Simulation summary

Formula, Symmetry, System, Theory, Remark, Result, lab value
Mn3CuO4, R-3m, -, DFT (PBEsol), -, DOS near E_F (about ±0.2 eV) 0.475 states/eV per atom; spin polarization ratio near the Fermi energy 53.85 %; highest spin moment of any atom 3.675 Bohr magnetons, -
bcc molybdenum, -, -, DFT (PBEsol), -, DOS near E_F (about ±0.2 eV) 0.625 states/eV per atom; Fermi-surface average of v_F 7.925 10⁵ m/s; shear modulus (VRH average) 125.2 GPa; polycrystalline Young's modulus (Hill) 326.7 GPa; C11 488.5 GPa; C12 173.4 GPa, "shear modulus 116 GPa (bcc), Young's modulus 324 GPa (bcc, 298 K), C11 460 GPa (bcc), C12 163 GPa (body-centered cubic, quoted earlier experiment)"
bismuth iron aluminum oxide Bi₂FeAlO₆, "C2/m, monoclinic", at a pressure of 8 GPa, DFT (PBEsol), -, DOS near E_F (about ±0.2 eV) 0.274 states/eV per atom; spin polarization ratio near the Fermi energy -59.08 %, -
Ga₂Sb₂PAs₃, "Cm, monoclinic", -, r2SCAN+D3(BJ), doubtful, DOS near E_F (about ±0.2 eV) 0.064 states/eV per atom, -
platinum monobismuthide, "P6₃/mmc, hexagonal", lattice parameters set to PtSn values, LAK, -, DOS near E_F (about ±0.2 eV) 0.387 states/eV per atom; Fermi-surface average of v_F 9.917 10⁵ m/s, -
Ti₂CN, "R3̄m, rhombohedral", "(0001) biaxial strain, ε = +0.75%", AM05, -, DOS near E_F (about ±0.2 eV) 0.317 states/eV per atom; Fermi-surface average of v_F 6.143 10⁵ m/s, -
TiMoN, I-4m2, +1.6% biaxial strain in the (001) plane, revPBE, -, DOS near E_F (about ±0.2 eV) 0.570 states/eV per atom, -
Ge₂P₂Te, -, "freestanding sheet, isotropic in-plane strain of -1.2%", PW91, -, DOS near E_F (about ±0.2 eV) 0.373 states/eV per atom; energy relative to the unstrained structure 3.325 meV/atom; mean in-plane stress (σ_xx + σ_yy)/2 (negative in compression) -2.013 N/m, -
rock-salt HfC, Fm-3m, at 10 GPa, DFT (PBEsol), -, DOS near E_F (about ±0.2 eV) 0.143 states/eV per atom; intraband plasma frequency ω_p (isotropic average) 3.528 eV; ⟨ρλ⟩ (orientational average) 27.71 10⁻¹⁶ Ω m², -
Lu-Y-Os-Au compound LuYOsAu, "F4̄3m, cubic", -, DFT (PBEsol), -, DOS near E_F (about ±0.2 eV) 0.481 states/eV per atom; Fermi-surface average of v_F 6.823 10⁵ m/s, -
NbWMo, P3m1, -3% biaxial strain in the (0001) plane, DFT (PBE), "doubtful: the average over energy may be far from the value at the Fermi level itself, and can even change the other way", DOS near E_F (about ±0.2 eV) 0.483 states/eV per atom, -
L12 FeNi₃, "Pm3̄m, cubic", "(001) biaxial strain, ε = +2%", DFT (PBE), -, DOS near E_F (about ±0.2 eV) 0.750 states/eV per atom; spin polarization ratio near the Fermi energy -58.77 %; highest spin moment of any atom 2.885 Bohr magnetons, "unstrained FeNi3 (Pm-3m): ordered moment 2.97 μB (for Fe, neutron diffraction)"
ReMoSSe3, P3m1, -, DFT (r2SCAN), -, DOS near E_F (about ±0.2 eV) 0.389 states/eV per atom; spin polarization ratio near the Fermi energy 69.69 %, -
hafnium tungsten carbide Hf₂W₂C₃, "R3̄m, rhombohedral", under uniaxial strain of +1% in the [0001] direction, DFT (PBE), -, "DOS near E_F (about ±0.2 eV) 0.484 states/eV per atom; energy relative to the unstrained structure 1.230 meV/atom; uniaxial stress (+ tensile, − compressive) 3.058 GPa", -
TaSi, Cmmm, -, DFT (PBE), -, DOS near E_F (about ±0.2 eV) 0.410 states/eV per atom; Fermi-surface average of v_F 8.305 10⁵ m/s, -
cobalt nickel germanide Co₄NiGe, "P6̄m2, hexagonal", at a pressure of 5 GPa, DFT (PBEsol), -, DOS near E_F (about ±0.2 eV) 1.297 states/eV per atom; spin polarization ratio near the Fermi energy -61.27 %; highest spin moment of any atom 1.456 Bohr magnetons, -